potassium hexafluoroplatinate (K₂PtF₆) in P3̄m1; PBE; lattice constant a: 5.890 Å; lattice constant c: 4.775 Å; density: 4.483 g/cm³; mean distance to the nearest neighbour: 2.181 Å; shortest distance between two atoms: 1.964 Å [lab value: a = 5.778, c = 4.635 Å (298 K, powder X-ray diffraction)]
wurtzite InP in P63mc, (10-10) surface, 7.1 Å film; PBE (remark: doubtful: it includes the strain energy of another functional's geometry); surface energy: 0.48 J/m2 [lab value: InP (F-43m): surface energy 0.86 J/m² ((110) face, fracture surface energy)]
Li5AlO4 in Pmmn; rigid-ion Morse (force field); volume: 9.3 Å³/atom [lab value: volume 9.36 Å³/atom (diffraction)]
β-trigermanium tetranitride(0001) surface, 4.6 Å slab; PBE0@PBE; calculated band gap: 2.30 eV